DFT results

formula  symmetry  theory  result  lab value
zinc-blende LiF  F-43m  r2SCAN+U  net magnetic moment μ 0.00 μB per atom  -
ITeZr  R-3m, No. 166  r2SCAN+rVV10  net magnetic moment μ 0.07 μB per atom  -
cubic perovskite barium zirconium oxide  -  PBE0  atomic volume 14.7 Å³/atom  volume 14.73 Å³/atom (diffraction)
La$_3$Sb$_5$Zr  P6$_3$/mcm, No. 193  PBE  net magnetic moment μ 0.00 μB per atom  -
K2HgS2  Pbcm  r2SCAN+rVV10  net magnetic moment μ 0.00 μB per atom  -
MnO$_5$PTi  C2/c, No. 15  r2SCAN  formation energy from the elements -2.60 eV atom⁻¹  -
CaZrGe  P4/nmm  the learned potential PET-MAD, at its own relaxed structure and not DFT's  average atomic volume at the MLIP-relaxed geometry 24.47 Å³/atom; formation energy of the structure optimised solely with a machine-learnt potential -0.648 eV atom⁻¹; energy above hull (E$_{hull}$) from relaxation with only a machine learning interatomic potential 118 meV per atom  -
F$_2$O$_4$PbTh$_2$  P-3m1, No. 164  HSE06  calculated bandgap 5.42 eV  -
NaSbSe$_2$  P4$_1$22, No. 91  r2SCAN+rVV10  atomic volume 26.3 Å³/atom  -
Co3Ge  P63/mmc  r2SCAN  formation energy from the elements 0.07 eV atom⁻¹  -
C$_2$KLaO$_6$  R-3, No. 148  r2SCAN+rVV10  formation energy from the elements -2.29 eV atom⁻¹  -
Mn$_2$SiO$_4$ (dimanganese silicate)  Pnma, No. 62  r2SCAN+U  net magnetic moment μ 0.00 μB per atom  -
AuNaO$_8$Te$_2$  C2/m, No. 12  r2SCAN  formation energy from the elements -0.92 eV atom⁻¹  -
Bi$_2$CaSr$_3$  Immm, No. 71  r2SCAN  net magnetic moment μ 0.00 μB per atom  -
CsRbPtC2  P-3m1  r2SCAN+rVV10  atomic volume 27.1 Å³/atom  -
H$_5$NO$_7$Se$_2$V  P2$_1$/m, No. 11  r2SCAN  net magnetic moment μ 0.00 μB per atom  -